Q: What does GGA-PBEsol give for TaNbMo2 (Cmm2, orthorhombic)?
A: The formation energy is -0.07 eV/atom.

Q: What does PBE+D3(BJ) give for beta-TiBr3 (P63/mcm) (+3.6% biaxial strain in the (0001) plane)?
A: The volume per atom is 29.3 Å^3/atom.
When unstrained TiBr3 (R-3) is measured, the volume is 28.21 Å³/atom (diffraction).

Q: What does GW (G0W0@PBEsol) give for Cs2Se (P6_3/mmc, hexagonal) (at a pressure of 0.5 GPa)?
A: The computed direct band gap is 3.296 eV.

Q: What does GGA-PBEsol give for Pb2ZrHfO6 (P4mm, tetragonal)?
A: The volume per atom is 14.2 Å^3/atom.

Q: What does GGA-PBEsol give for Sc2InGaO6 (P-6m2) (remark: doubtful: it includes the strain energy of another functional's geometry)?
A: The formation energy is -2.60 eV/atom.

Q: What does DFT-LDA give for γ-TiCu?
A: The volume per atom is 13.3 Å^3/atom.
When it is measured, the volume is 14.22 Å³/atom (diffraction).

Q: What does PBE+D3(BJ) give for HgBiO2 (P6_3/mmc, hexagonal)?
A: The density of electronic states g(E) within roughly 0.2 eV on either side of the Fermi level is 0.566 states/eV per atom.

Task: estimate the MACE-MPA-0+D3(BJ) (machine-learned potential) result for As2Se3 (C2/m, monoclinic) (+4.5% biaxial strain in (100), no Poisson relaxation).
Answer: strain-induced change in total energy 20.66 meV atom⁻¹ and mean in-plane normal stress in the tension-positive convention 2.707 GPa

Task: estimate the GGA-PBE result for lonsdaleite (C) (P63/mmc) (+2% biaxial strain in the (0001) plane).
Answer: lowest optical-branch frequency at the BZ center (negative for an imaginary mode) 519.8 cm-1

Task: estimate the GFN1-xTB (tight binding) result for Ti2S3Se (P3m1, trigonal) (remark: doubtful: it relaxed to a cell whose proportions differ from the given one's by over 8%).
Answer: lowest optical-branch frequency at the BZ center (negative for an imaginary mode) -32.09 cm-1

Q: What does PET-OMat-S (machine-learned potential) give for SnGeC12 (R3m, rhombohedral)?
A: The lowest optical-branch frequency at the BZ center (negative for an imaginary mode) is 41.47 cm-1.

Task: estimate the r²SCAN result for TaNbO5 (P1, triclinic) (ordered P1 structure with 67% unlike-atom pairs) (remark: doubtful: it includes the strain energy of another functional's geometry).
Answer: formation energy -2.92 eV/atom

Q: What does SevenNet-0 (machine-learned potential) give for Mo6PtNi (P4/mmm) (remark: doubtful: it relaxed to a cell whose proportions differ from the given one's by over 8%)?
A: The lowest optical-branch frequency at the BZ center (negative for an imaginary mode) is -87.58 cm-1.

Task: estimate the PBE+U result for SrMnPbO4 (P2_12_12_1, orthorhombic).
Answer: unit-cell edge length a 6.072 angstrom, unit-cell edge length b 7.302 angstrom and c-axis lattice parameter 10.28 angstrom

Q: What does PBE+D3(BJ) give for TiReS2Se2 (P-6m2, hexagonal) ((0001) plane strained biaxially by -1.5%) (remark: doubtful)?
A: The maximum atom-resolved spin moment is 0.262 μ_B.

Task: estimate the BLYP result for Pb2CGe (P3m1, trigonal).
Answer: density of electronic states g(E) within roughly 0.4 eV on either side of the Fermi level 0.311 states/eV per atom

Q: What does PBE+D3 give for Al3As2P (Cmc2_1, orthorhombic)?
A: The computed E_gap is 1.79 eV.

Q: What does PBE+D3(BJ) give for GaSbP2 (P-4m2, tetragonal) (in the GaAlP2 lattice)?
A: The computed E_gap is 0.00 eV.

Q: What does SevenNet-0 (machine-learned potential) give for NiCuSn2 (P-3m1, trigonal)?
A: The volume per atom is 18.4 Å^3/atom.

Q: What does GGA-PBEsol give for Cd3Se2Te (P6_3mc, hexagonal)?
A: The volume per atom is 29.9 Å^3/atom.

Task: estimate the PET-OMat-S+D3(BJ) (machine-learned potential) result for SnPtS4 (P2/m, monoclinic) ((100) plane strained biaxially by -1%) (remark: without LO-TO splitting).
Answer: ω_max(Γ) 339 cm-1

Task: estimate the GGA-PBEsol result for Al4As3P (P-43m, cubic).
Answer: lowest optical-branch frequency at the BZ center (negative for an imaginary mode) 93.96 cm-1

Q: What does r2SCAN+D3(BJ) give for SnTe2 (P6_3mc, hexagonal)?
A: The density is 6.528 g cm⁻³, the nearest-neighbor distance averaged over all atoms is 2.964 angstrom, the unit-cell edge length a is 4.152 angstrom, the c-axis lattice parameter is 12.74 angstrom and the Te-site bond length averaged over the 3 nearest neighbours is 2.966 angstrom.

Task: estimate the AM05+SOC result for NiRu (P4/mmm, tetragonal).
Answer: density of electronic states g(E) within roughly 0.2 eV on either side of the Fermi level 1.361 states/eV per atom

Task: estimate the GLLB-SC result for trirutile MgTa2O6.
Answer: CBM effective mass 1.96 mₑ

Q: What does GGA-PBEsol give for Zr4CN3 (Pm-3m, cubic) ((001) plane strained biaxially by +2.4%)?
A: The computed E_gap is 0.00 eV.

Q: What does r²SCAN give for Ge2Ga2Te5 (P-3m1) (+3% biaxial strain in the (0001) plane) (remark: doubtful)?
A: The density of electronic states g(E) within roughly 0.2 eV on either side of the Fermi level is 0.322 states/eV per atom.

Q: What does GGA-PBE give for a nanosheet of Hf3S5Te (remark: doubtful)?
A: The E_vac − E_CBM is 4.92 eV.

Q: What does r²SCAN give for PtSi5C5Sn (P3m1, trigonal) (uniaxial strain ∥ [1-100]: +2.4%)?
A: The density of electronic states g(E) within roughly 0.4 eV on either side of the Fermi level is 0.111 states/eV per atom.

Task: estimate the GGA-PBE result for Mg2AsBr (R3m, rhombohedral) (at a pressure of 8 GPa).
Answer: lowest optical-branch frequency at the BZ center (negative for an imaginary mode) 55.89 cm-1

Task: estimate the GGA-PBE result for Mg2Cd3HgTe6 (Cm, monoclinic) (+3% biaxial strain in (100), no Poisson relaxation).
Answer: CBM effective mass 0.07 mₑ

Q: What does PET-OMAD-S (machine-learned potential) give for In4NP2As (Amm2, orthorhombic) (at a pressure of 8 GPa)?
A: The volume per atom is 21.3 Å^3/atom.